Computed values

When hexagonal ZrMoS4 [#187] is calculated with revTPSS (remark: doubtful: it includes the strain energy of another functional's geometry), the formation energy is -1.05 eV/atom.
When IrAl3 [P-6m2] is calculated with DFT-PBE, the elastic Debye temperature is 286.4 K.
When NbCrN2 [Pmm2] is calculated with DFT-PBEsol, the volume is 9.3 Å³/atom.
We ran PET-OMat-S (machine-learned potential) on TaNb2N3 [R32] and found that its volume is 11.1 Å³/atom.
We ran PET-MAD-S 1.6+D3(BJ) (machine-learned potential) on zinc blende cadmium(II) telluride [#216] (+2% (111) biaxial strain) (remark: without LO-TO splitting) and found that its highest zone-center phonon is 136 cm-1. In experiments on unstrained CdTe (F-43m), the highest zone-centre phonon is 141 cm⁻¹ (Raman scattering).
When rhombohedral NbMoAl10 [#148] is calculated with DFT-PBE (remark: doubtful: it includes the strain energy of another functional's geometry), the formation energy is -0.24 eV/atom.
We ran r2SCAN+rVV10 on trigonal PtS2 (platinum disulphide) [#164] ([11-20] axis strained uniaxially by -1.5%) (remark: doubtful: it relaxed to a cell whose proportions differ from the given one's by over 8%) and found that its volume is 18.7 Å³/atom. Measurements on unstrained PtS2 (P-3m1) find a volume of 18.26 Å³/atom (diffraction).
When monoclinic MnFe2 [#12] ([100] axis strained uniaxially by -0.75%) is calculated with MEAM (force field), the volume is 12.0 Å³/atom.